DFT results

Measurements on Zr3GeO8 (I-42m) find a volume of 10.91 Å³/atom (diffraction).
Q: What does MACE-MPA-0 (machine-learned potential) give for Zr3GeO8 (P2/m)?
A: The volume per atom is 12 Å³ per atom.

Task: estimate the PBEsol result for the Zr-Ta compound ZrTa (R-3m).
Answer: D(E) averaged from about 0.2 eV below to about 0.2 eV above E_F 1.388 states/eV per atom and average Fermi velocity 5.056 10⁵ m/s

Task: estimate the r2SCAN result for an isolated sheet of titanium zirconium sulfide TiZr2S6 (+2.4% uniaxial strain in its plane, at right angles to a shortest lattice vector, other dimensions held).
Answer: E_vac − E_CBM 5.6 eV

Q: What does PBE give for the Co-Ni-Al compound CoNi2Al2 (I4/mmm)?
A: The calculated E_gap is 0.0 eV.

Task: estimate the PBE result for GeSi4C5 (I-4m2).
Answer: formation enthalpy -0.1 eV/atom

Task: estimate the SevenNet-0 (machine-learned potential) result for zabuyelite (lithium carbonate) (C2/c) (+0.8% biaxial strain in the (001) plane).
Answer: energy difference ΔE with respect to the unstrained lattice 0.436 meV per atom and half-trace of the in-plane stress tensor (compression negative) 0.845 GPa

Task: estimate the MACE-MPA-0 (machine-learned potential) result for ZrHfSi2O8 (Pmmm).
Answer: volume per atom 11 Å³ per atom

Task: estimate the PBE result for InAlO3 (R3m) (-0.75% biaxial strain in the (10-10) plane).
Answer: unit cell dimension c 18.01 angstrom, mass density 5.649 g/cm^3, average nearest-neighbor distance ⟨d_NN⟩ 1.949 angstrom, minimum first-shell distance around Al 1.888 angstrom, maximum first-shell bond length around aluminum 1.899 angstrom and out-of-plane strain ε_⊥ for the (10-10) orientation 0.702 %

Task: estimate the PET-MAD-S 1.6 (machine-learned potential) result for GaInNAs (P3m1).
Answer: volume per atom 19 Å³ per atom

Q: What does MS2 give for SnSi3C4 (P-43m) (-1% uniaxial strain along [111])?
A: The calculated minimum vertical band gap is 1.941 eV.

Task: estimate the LDA result for W2MoO9 (P4/mmm) (at 6 GPa) (remark: doubtful).
Answer: D(E) averaged from about 0.4 eV below to about 0.4 eV above E_F 0.114 states/eV per atom

Experiment gives unstrained Sr4PtO6 (R-3c) a volume of 14.81 Å³/atom (diffraction).
Task: estimate the PBEsol result for the strontium platinum oxide Sr4PtO6 (R-3c) (-1% uniaxial strain along [1-100]).
Answer: volume per atom 15 Å³ per atom